Computed values

With r2SCANh, we obtain for InNbO3 [R3m] a magnetization M of 0.0 μB per atom.
Calculations on the (10-14) surface of 3R-LiTiS2 [R-3m] with r2SCAN yield a γ_surf of 0.4 J/m2.
Calculations on CuMn2AlTe4 [I-42m] with a learned potential, Reuss's bound at 300 K, on a structure that the potential relaxed and DFT didn't yield a Reuss bulk modulus at 300 K from a machine-learning interatomic potential of 47.4 GPa.
With r2SCAN+DMFT at 600 K with no U on the anions and a fixed double counting, paramagnetic, from the conductivity under 0.5 eV, we obtain for Fe2Al2SiTe2 [C2/m] a ħω_p (DMFT, σ(ω) integrated from 0 to 0.5 eV) of 2.73 eV.
Calculations on Ag2GaAlTe4 [I-42m] with HSE06 yield a calculated direct gap Eg^dir of 0.96 eV.
With r2SCAN+rVV10, we obtain for Mg3BiSb5 [I212121] a bulk modulus B of 33 GPa.
Calculations on Cs2RbBiTe3 [P213] with r2SCAN+rVV10 yield a phononic thermal conductivity κph parallel to the crystallographic a axis at 300 K from the BTE at the r2SCAN level of 0.22 W/m·K, a phonon thermal conductivity along b at 300 K from r²SCAN Boltzmann transport calculations of 0.22 W/m·K, a c-axis κ_lat at 300 K from first-principles Boltzmann transport (r²SCAN) of 0.22 W/m·K, a Λ50 at 300 K (phonon BTE, r2SCAN) of 9.7 nm, a Tr(κL)/3 of the isotopically pure material at 300 K (BTE, r2SCAN functional) of 0.22 W/m·K and a 4ph scattering rate Γ_4ph normalised by the total rate for heat-carrying modes at 300 K (BTE with r2SCAN force constants) of 9.0 %.
With r2SCAN, we obtain for half-Heusler LiMgAs a modulus of elasticity in shear of 6 GPa and a Young's modulus (Y) of 17 GPa.
Calculations on Zr9S2 [P21/c] with r2SCAN, for the best-conducting or the mean polarisation (remark: above a zero of ε1 at 8.25 eV that is too damped to count) yield a lowest plasmon energy for the most conductive or the average polarisation of 18.27 eV.
With HSE06, we obtain for WO3 [I-43m] a calculated band gap Eg of 2.7 eV. Experimentally, WO3 (P21/c) has a band gap of 2.7 eV.
Calculations on NaCu7Ti2Se8 [P-4m2] (temperature: 300, bands: hse06, carriers: electrons, doping: 19) with strained cells' levels (r2SCAN, without spin-orbit coupling) yield an electron deformation potential of 1.8 eV.
With r2SCAN+U+rVV10, we obtain for Be2Ni3O8 [R-3m] an E_f of -1.3 eV atom⁻¹.
Calculations on Rb4Mg3Hg3Te8 [I222] with r2SCAN+rVV10 yield a decomposition energy (negative if stable) of 17 meV/atom.
With HSE06, we obtain for 2H-WSe2 a calculated direct gap Eg^dir of 1.93 eV. In experiments on it, the smallest direct gap is 1.73 eV (2H).
With r2SCAN, we obtain for rock salt YN (temperature: 300, carriers: holes, doping: 19) a longitudinal elastic modulus (AMSET input) of 341 GPa.
With r2SCAN, we obtain for LiNbIr8 [Cm] a V/N of 14 Å³/atom.
Calculations on KBa3Bi3SnO12 [R-3m] with r2SCAN+rVV10 yield a magnetization M of 0.0 μB per atom.
With r2SCAN+rVV10, we obtain for 2H-SiC [P63mc] an E_f of -0.3 eV atom⁻¹. In the lab, SiC (phase not stated) shows a formation enthalpy of -65.3 kJ/mol (298 K, marked uncertain).
Calculations on Al3Si(100) [Pm-3m] with PBEsol yield a γ_surf of 0.9 J/m2.
With HSE06, we obtain for Sr3Se8 [P21/c] a calculated direct gap Eg^dir of 1.68 eV.
With r2SCAN+U, we obtain for Ta2V4O9 [P-3c1] a frequency of the lowest-lying optic mode at the zone centre of 69 cm^-1.
With r2SCAN, we obtain for AlAsO4 [I-4] a V/N of 16 Å³/atom. In experiments on AlAsO4 (P3121), the volume is 13.68 Å³/atom (diffraction).
Calculations on RuPtAl2 [P4/mmm] with r2SCAN yield a modulus of elasticity in shear of 105 GPa and a Young's modulus (Y) of 271 GPa.
With r2SCAN, we obtain for NbMnB4 [P6/mmm] a ρ_calc of 6.16 g/cc, a decomposition energy (negative if stable) of 32 meV/atom, a cohesive energy per atom of 6.28 eV atom⁻¹ and an electronic density of states at the Fermi level N(EF) of 0.28 per eV per atom.